First-principles data

crystal	symmetry	functional	remark	result	experiment
K₂ZnTe₂	Ibam	G0W0 with the Bethe-Salpeter equation (from r²SCAN)	estimated for the indirect exciton, with the direct one at 3.12 eV	computed E_g^opt (G0W0+BSE) 2.99 eV	band gap 3.0 eV (powder, optical)
Ca5Al6O14	Cmc21	r2SCAN	-	mean atomic volume 12.7 Å³ per atom	volume 12.70 Å³/atom (diffraction)
Zr₄MnCu	I422	r2SCAN	-	largest atomic magnetic moment 3.23 μ_B; net magnetization 0.00 T; Fermi-level spin polarization magnitude 0.00 %; magnetic energy difference ΔE = E_other − E_FM (lowest-energy other order) -22 meV per magnetic atom	-
K3CoCl5	Pnma	r²SCAN+U+rVV10	-	mean atomic volume 27.1 Å³ per atom	-
BaAg2Cl6	Immm	r²SCAN+rVV10	-	bulk modulus 40 GPa	-
Sb2O3	Fd-3m	r2SCAN	-	heat of formation -1.41 eV atom⁻¹	formation enthalpy -708.8 kJ/mol, or -1.469 eV/atom (cubic, 298 K)
Rh₇Pt₂(101̄0) surface	P3̄1m	r2SCAN	-	work function 4.82 eV	-
LiFe₂Rh₃O₈	R3m	r²SCAN+U	-	magnetization M 0.00 Bohr magnetons per atom	-
Heusler Pd₂TiAl	-	r2SCAN	-	density 7.98 g/cm^3; energy above the lowest-energy combination of other phases -28 meV/atom; cohesive energy (E_coh) 4.89 eV atom⁻¹; DOS at the Fermi level 0.82 per eV per atom	-
defect chalcopyrite zinc gallium telluride	-	r²SCAN's bands and phonons, by Fröhlich's formula	-	Fröhlich coupling constant α of the more strongly coupled carrier (r2SCAN phonons) 0.4	-
farringtonite (magnesium phosphate)	-	r2SCAN	-	bulk modulus 82 GPa	bulk modulus 81.6 GPa (chopinite (Mg-sarcopside), Mg3(PO4)2-II, powder, 300 K, synchrotron energy-dispersive XRD)
ZnInPSe	R3m	r²SCAN+rVV10	-	density 4.99 g/cm^3; energy above the lowest-energy combination of other phases 20 meV/atom; cohesive energy (E_coh) 3.22 eV atom⁻¹	-